Computed values

crystal & space group & case & measured & method & result \\
\hline
ScAu₅ intermetallic & P6̄2m & - & - & r2SCAN & unit cell dimension a 5.037 Å; lattice parameter c 4.883 Å; mass per unit volume 15.94 g/cm3; avg. NN distance r_NN 2.882 Å \\
Cd₆Se₅Te & P3m1 & - & - & r2SCAN & unit cell dimension a 4.389 Å; lattice parameter c 21.49 Å; mass per unit volume 5.543 g/cm3; avg. NN distance r_NN 2.671 Å \\
LuSbI₆ & C2 & +2% biaxial strain parallel to (001) & - & r2SCAN+D3(BJ) & unit cell dimension a 7.602 Å; length of lattice vector b 13.16 Å; lattice parameter c 7.349 Å; mass per unit volume 5.082 g/cm3; avg. NN distance r_NN 2.989 Å; shortest Lu nearest-neighbour distance 2.981 Å \\
silver thallium telluride (AgTlTe) & Pnma & - & a = 8.775, b = 4.867, c = 7.763 Å (diffraction, on the paper's own axes) & r2SCAN & unit cell dimension a 8.793 Å; length of lattice vector b 4.912 Å; lattice parameter c 7.922 Å; mass per unit volume 8.539 g/cm3; avg. NN distance r_NN 2.999 Å \\